Zr5Al3N in P63/mcm
functional: DFT-PBEsol
bulk modulus: 122 GPa

Li3Ni5O10 in P1, No. 1
functional: r²SCAN+U+rVV10
bulk modulus: 115 GPa

Ge5Ir2 in C2/c, No. 15
functional: DFT-r2SCAN
bulk modulus: 145 GPa

NbCo5 in F-43m
functional: DFT-r2SCAN
bulk modulus: 205 GPa

La2SbTe3 in P-4m2, No. 115
functional: r²SCAN+rVV10
bulk modulus: 60 GPa

O3TiV in R-3, No. 148
functional: r²SCAN+U
bulk modulus: 190 GPa

Y2ReC2 in Pnma
functional: DFT-r2SCAN
bulk modulus: 127 GPa

GaMnNi3 in Cmmm, No. 65
functional: DFT-r2SCAN
bulk modulus: 175 GPa

InAl2N3 in Cmc21
functional: DFT (LDA)
bulk modulus: 189 GPa

CdSc6Te2 in P-62m, No. 189
functional: r²SCAN+rVV10
bulk modulus: 75 GPa

Al2CuLiTe4 in I-4, No. 82
functional: r²SCAN+rVV10
bulk modulus: 44 GPa

O5SnSr3 in I4/mcm, No. 140
functional: r²SCAN+rVV10
bulk modulus: 79 GPa

Au2In3Li3 in R3m, No. 160
functional: DFT-r2SCAN
bulk modulus: 66 GPa

Cu2LiSn in P63/mmc, No. 194
functional: DFT-r2SCAN
bulk modulus: 86 GPa

Rh7W in Cmmm, No. 65
functional: DFT-r2SCAN
bulk modulus: 287 GPa

BiPd2Te3 in P-3m1, No. 164
functional: r²SCAN+rVV10
bulk modulus: 62 GPa

Sb8Te9 in R-3m, No. 166
functional: DFT-r2SCAN
bulk modulus: 24 GPa

AlInN2 in Pna21, No. 33
functional: r²SCAN+rVV10
bulk modulus: 177 GPa

Co-åkermanite (Ca2CoO7Si2)
functional: r²SCAN+U
bulk modulus: 97 GPa

MoN2 in P-6m2
functional: DFT-r2SCAN
bulk modulus: 349 GPa
observed: MoN2 (3-layer polytype, R3m): bulk modulus = 77 GPa (powder, 300 K, synchrotron XRD in diamond-anvil cell)

FeB-type YPt in Pnma
functional: r²SCAN+rVV10
bulk modulus: 114 GPa

GaPtY in Pnma, No. 62
functional: DFT-r2SCAN
bulk modulus: 122 GPa

BiKS2 in R-3m, No. 166
functional: r²SCAN+rVV10
bulk modulus: 45 GPa

As3SbTe6 in Cm, No. 8
functional: r²SCAN+rVV10
bulk modulus: 25 GPa

CuGa2Gd in Cmcm, No. 63
functional: DFT-r2SCAN
bulk modulus: 91 GPa

CoFe4 in I4/m, No. 87
functional: DFT-r2SCAN
bulk modulus: 186 GPa

Cl4HgMn in R-3m, No. 166
functional: r²SCAN+rVV10
bulk modulus: 23 GPa

S4Ta2Tl in P-6m2, No. 187
functional: r²SCAN+rVV10
bulk modulus: 60 GPa

AsGeW in C2/m, No. 12
functional: DFT (LDA)
bulk modulus: 174 GPa

Cu2InSc2 in P4/mbm, No. 127
functional: DFT-r2SCAN
bulk modulus: 93 GPa

CuRb2S4V in Fddd, No. 70
functional: DFT-r2SCAN
bulk modulus: 22 GPa

GeO6Ti2 in P-31m, No. 162
functional: DFT-r2SCAN
bulk modulus: 248 GPa